Simulation summary

Formula  Space group  Case  expt.  Functional  Remark  Result
Ga4Se3S  R3m  -  -  PET-OMat-S+D3(BJ) (machine-learned potential)  -  lowest optical-branch frequency at the BZ center (negative for an imaginary mode) 19.27 cm-1
TaMoB4  P-6m2  -  -  WC  -  density of states within about 0.4 eV of the Fermi energy 0.251 states/eV per atom
Sn2C3Si3  R3m  -  -  PET-OMat-S (machine-learned potential)  -  volume per atom 17.0 Å^3/atom
BN  -  sheet  -  HSE06  -  electron affinity 1.00 eV
Ge2SeCTe5  P3m1  -  -  rVV10  -  unit-cell edge length a 4.065 Å; length of lattice vector c 16.97 Å; ρ 5.979 g/cm3; average nearest-neighbor distance 2.795 Å
nickel stannate  R3c  -  -  GGA-PBEsol  -  largest local magnetic moment (spin contribution) 1.387 Bohr magnetons
TaNbCN  Pmm2  -  -  GGA-PBE  -  density of states within about 0.2 eV of the Fermi energy 0.554 states/eV per atom; mean Fermi speed 3.639 10⁵ m/s
hexagonal diamond silicon  -  -  Si (Fd-3m): electronic permittivity = 11.9 (300 K)  GGA-PBEsol  doubtful  mean high-frequency relative permittivity 13.43
Ti2N2O  Cmc21  -  -  r²SCAN  -  lowest optical-branch frequency at the BZ center (negative for an imaginary mode) 116.3 cm-1
AlBi2FeO6  R3  -  -  GGA-PBE  doubtful: it includes the strain energy of another functional's geometry  formation energy -1.60 eV per atom
Ti2TaNbAl12  Pmmm  uniaxial [100] strain of -1%  -  GGA-PBEsol  -  density of states within about 0.4 eV of the Fermi energy 0.302 states/eV per atom; elastic strain energy 0.955 meV atom⁻¹; axial stress under uniaxial loading (tensile positive) -1.843 GPa
MoSbS3  P3m1  -  -  rev-vdW-DF2  -  unit-cell edge length a 3.957 Å; length of lattice vector c 7.752 Å; ρ 4.959 g/cm3; average nearest-neighbor distance 2.496 Å
Sr2NbZrO6  P4/mmm  -  -  LDA  -  volume per atom 13.3 Å^3/atom
Ga2TeSe  -  sheet  -  r²SCAN  doubtful  electron affinity 3.68 eV
WMoO6  P4mm  (001) plane strained biaxially by +2%  -  GGA-PBEsol  -  out-of-plane strain ε⊥ for the (001) orientation -1.551 %
Ba3ZrSn2O9  P4/mmm  uniaxial [001] strain of +0.5%  -  rev-vdW-DF2  -  computed minimum vertical band gap 1.680 eV
Cu2InGaTe4  I-4  uniaxial [001] strain of +3%  Cu2InGaTe4 (alloy, I-42d): band gap = 1.27 eV (film, optical absorption)  GGA-PBEsol  doubtful: the gap is so narrow that the bands may be crossed or inverted  computed VBM–CBM gap 0.12 eV
YHF  F-43m  at 12 GPa  -  LDA  -  density of states within about 0.2 eV of the Fermi energy 0.350 states/eV per atom; mean Fermi speed 4.957 10⁵ m/s
Mg2Zn3O5  R3m  uniaxial [0001] strain of -2%  -  mBJ  -  directional harmonic mean hole mass ⟨1/mh*⟩⁻¹ 1.393 m_0
HfSnO4  P-4m2  -  -  GW (G₀W₀@PBE)  -  computed VBM–CBM gap 2.91 eV
Cd4Se3Te  P3m1  (0001) in-plane biaxial strain of +2.4%, no out-of-plane cell relaxation  -  GGA-PBE  doubtful: the gap is so narrow that the bands may be crossed or inverted  computed VBM–CBM gap 0.07 eV
BaSnO2Cl2  P4mm  -  -  GGA-PBEsol  -  formation energy -1.69 eV per atom
In3PAs2  I-4m2  -  -  LDA  -  lowest optical-branch frequency at the BZ center (negative for an imaginary mode) 49.44 cm-1
Sn5ZnO6  Cm  -  -  r²SCAN  -  electron effective mass 0.61 m_0
MgCd2ZnO4  R3m  -  -  GGA-PBEsol  -  volume per atom 13.9 Å^3/atom
Sn7Ge2Si7  P3m1  at p = 1 GPa  -  GGA-PBEsol  -  density of states within about 0.4 eV of the Fermi energy 0.173 states/eV per atom
Hf3ZrO8  P-42m  uniaxial [001] strain of -0.5%  -  GGA-PBE  -  elastic strain energy 0.290 meV atom⁻¹; axial stress under uniaxial loading (tensile positive) -1.309 GPa
FePtNi2  Pmmm  +1.2% biaxial strain in the (001) plane  -  AM05  -  density of states within about 0.2 eV of the Fermi energy 1.103 states/eV per atom; mean Fermi speed 2.606 10⁵ m/s; spin polarization ratio near the Fermi energy -57.06 %; largest local magnetic moment (spin contribution) 2.833 Bohr magnetons
zinc silicon nitride  R3m  cell parameters taken from ZnGeN2  -  r²SCAN  -  computed VBM–CBM gap 0.65 eV
In2Ga3N5  R3m  -  -  GGA-PBEsol  without LO-TO splitting  ω_max(Γ) 698 cm-1
Zn2SSe  P-4m2  (100) plane strained biaxially by -1.5%  -  GGA-PBEsol  without LO-TO splitting  ω_max(Γ) 297 cm-1
Eu2Zn11Ga6  R-3m  -  -  PBE+U  -  largest local magnetic moment (spin contribution) 6.720 Bohr magnetons